First-principles data

As measured, Cu2ZnGeSe4 (I-42m) has a volume of 21.73 Å³/atom (diffraction).
Task: estimate the GGA-PBEsol result for stannite Cu2ZnGeSe4 (I-42m).
Answer: volume 21.4 Å³ per atom